First-principles data

C14 HfMn₂; BEEF-vdW; enthalpy of formation: -0.3 eV atom⁻¹; vs expt.: formation enthalpy = -61 kJ/mol (give or take 0.021, by direct synthesis calorimetry)
alpha-germanium monoselenide; optB86b-vdW; enthalpy of formation: -0.2 eV atom⁻¹; vs expt.: formation enthalpy = -50.3 kJ/mol (298.15 K)
RuB2-type osmium diboride; vdW-DF2; enthalpy of formation: -0.1 eV atom⁻¹
orthorhombic IrGe in Pnma; vdW-DF3-opt2; enthalpy of formation: -0.3 eV atom⁻¹; vs expt.: formation enthalpy = -66.21 kJ/mol (direct synthesis calorimetry)
tetragonal CeC2 in I4/mmm; vdW-DF-cx; enthalpy of formation: -0.2 eV atom⁻¹; vs expt.: formation enthalpy = -97.1 kJ/mol (tetragonal, 298 K)
tetragonal nickel tantalate in P4₂/mnm; optB88-vdW; enthalpy of formation: -2.6 eV atom⁻¹
cubic rubidium manganese trifluoride; revPBE+D3; enthalpy of formation: -2.5 eV atom⁻¹
orthorhombic strontium tetraborate in Pmn2₁; LDA; enthalpy of formation: -3.0 eV atom⁻¹; vs expt.: formation enthalpy = -3332.6 kJ/mol (orthorhombic, 298 K)
zinc-blende InP in F-43m; r2SCAN+D4; enthalpy of formation: -0.4 eV atom⁻¹; vs expt.: formation enthalpy = -88.7 kJ/mol (298 K)
zinc-blende GaSb in F-43m, on the r2SCAN+rVV10 structure; RPA; enthalpy of formation: -0.2 eV atom⁻¹; vs expt.: formation enthalpy = -41.8 kJ/mol (298 K)
rock-salt PbSe in Fm-3m; PBEsol; enthalpy of formation: -0.5 eV atom⁻¹; vs expt.: formation enthalpy = -102.9 kJ/mol (298 K)
B2 YRh in Pm-3m; HSE06+D3; enthalpy of formation: -1.1 eV atom⁻¹; vs expt.: formation enthalpy = -152 kJ/mol (298 K, high temperature calorimetry)